Simulation summary

Formula & Space group & Method & Result & experimental value \\
\hline
CrK$_{3}$Rh$_{2}$Se$_{6}$ & #12 & r2SCAN meta-GGA & magnetic moment 0.00 Bohr magnetons per atom & - \\
C$_{24}$H$_{14}$ & #14 & r2SCAN+rVV10 & n-type DOS effective mass 4.0 mₑ; conduction-band effective DOS at 300 K 2e+20 cm⁻³; energy separation between the two lowest conduction bands 0.00 eV; hole effective mass 4.8 mₑ; hole DOS mass m$_{dh}$ 8.9 mₑ; effective DOS N$_{v}$ (T = 300 K) 6.6e+20 cm⁻³ & - \\
As$_{2}$In$_{2}$Mg & #194 & r2SCAN meta-GGA & plasma frequency 1.84 eV; RMS Fermi velocity 6.65 ×10⁵ m/s; interconnect figure of merit ρλ 100 ×10⁻¹⁶ Ω m²; min. plasma freq. 1.54 eV; highest plasma frequency ω$_{p}$ in any direction 2.33 eV; product of resistivity and electron mean free path along the most favourable axis 62.8 ×10⁻¹⁶ Ω m² & - \\
Al$_{3}$Cu$_{2}$PdSc$_{3}$ & #189 & r2SCAN meta-GGA & Al 3p orbital occupancy per atom 2.5; barycentre of the filled part of the Al 3p band referenced to the Fermi energy -2.63 eV & - \\
Ga$_{5}$MgZn$_{2}$ & #71 & r2SCAN meta-GGA & imaginary part of the interband dielectric function at 0.5 eV 134; imaginary part of the interband dielectric function at 0.75 eV 128; imaginary part of the interband dielectric function at 1 eV 103; imaginary part of the interband dielectric function at 1.25 eV 83; imaginary part of the interband dielectric function at 1.5 eV 54; imaginary part of the interband dielectric function at 2 eV 33 & - \\
CeHg$_{4}$LaMg$_{2}$ & #166 & r2SCAN meta-GGA & average atomic basin volume of lanthanum from Bader analysis 22.6 Å³; average atomic basin volume of cerium from Bader analysis 21.8 Å³; average atomic basin volume of magnesium from Bader analysis 8.7 Å³; average atomic basin volume of mercury from Bader analysis 34.4 Å³ & - \\
CuSbO3F & P-1 & r2SCAN+U & average atomic basin volume of copper from Bader analysis 10.9 Å³; average atomic basin volume of antimony from Bader analysis 9.4 Å³; average atomic basin volume of oxygen from Bader analysis 12.9 Å³; average atomic basin volume of fluorine from Bader analysis 13.2 Å³ & - \\
Au$_{2}$BiIn & #59 & r2SCAN meta-GGA & imaginary part of the interband dielectric function at 3 eV 8.2; imaginary part of the interband dielectric function at 5 eV 4.6 & - \\
F$_{8}$Mn$_{2}$Zr & #12 & r2SCAN+U & average atomic basin volume of manganese from Bader analysis 10.3 Å³; average atomic basin volume of zirconium from Bader analysis 9.8 Å³; average atomic basin volume of fluorine from Bader analysis 14.4 Å³ & - \\
CaLaAuGa & F-43m & r2SCAN meta-GGA & average atomic basin volume of calcium from Bader analysis 14.4 Å³; average atomic basin volume of lanthanum from Bader analysis 23.7 Å³; average atomic basin volume of gold from Bader analysis 33.5 Å³; average atomic basin volume of gallium from Bader analysis 30.6 Å³ & - \\
Ca$_{3}$Mg$_{4}$Pt$_{4}$ & #71 & r2SCAN meta-GGA & Ca 3d projected DOS at the Fermi level (states/eV per Ca atom) 0.24; Pt 5d projected DOS at the Fermi level (states/eV per Pt atom) 0.12 & - \\
AsFeO$_{4}$ & #181 & HSE06 hybrid DFT & max abs(m) in Fe atomic spheres 3.87 μ_B; max abs(m) in O atomic spheres 0.12 μ_B & AsFeO4 (P21/c): ordered moment 4.01 μB (for Fe, 4.2 K, time-of-flight neutron powder diffraction) \\
Ga$_{3}$Rh$_{4}$Si & #139 & r2SCAN meta-GGA & electronic density of states at the Fermi level N(E$_{F}$) 0.30 per eV per atom & - \\
SrMo3O6(PO4)2 & P21/m & r2SCAN+U & single-crystal elastic constant C44 13.5 GPa; single-crystal elastic constant C55 40.8 GPa; single-crystal elastic constant C66 6.9 GPa; single-crystal elastic constant C15 -5.7 GPa; single-crystal elastic constant C25 2.2 GPa; single-crystal elastic constant C35 -23.6 GPa & - \\
BrInO$_{3}$Sr$_{2}$ & #129 & r2SCAN+rVV10 & V$_{zz}$ at the In nucleus 6.65 ×10²¹ V/m²; indium electric field gradient (EFG) asymmetry parameter 0.00; In quadrupolar coupling constant C$_{Q}$ (absolute value) 124 MHz; In NQR frequency ν$_{NQR}$ (highest line) 20.7 MHz; V$_{zz}$ at the Br nucleus 2.08 ×10²¹ V/m²; bromine electric field gradient (EFG) asymmetry parameter 0.00 & - \\
Bi$_{2}$HfMgO$_{6}$ & #14 & r2SCAN meta-GGA & Mg quadrupolar coupling constant C$_{Q}$ (absolute value) 1.65 MHz; Mg NQR frequency ν$_{NQR}$ (highest line) 0.441 MHz; V$_{zz}$ at the Hf nucleus 2.76 ×10²¹ V/m²; hafnium electric field gradient (EFG) asymmetry parameter 0.76; Hf quadrupolar coupling constant C$_{Q}$ (absolute value) 225 MHz; Hf NQR frequency ν$_{NQR}$ (highest line) 45.2 MHz & - \\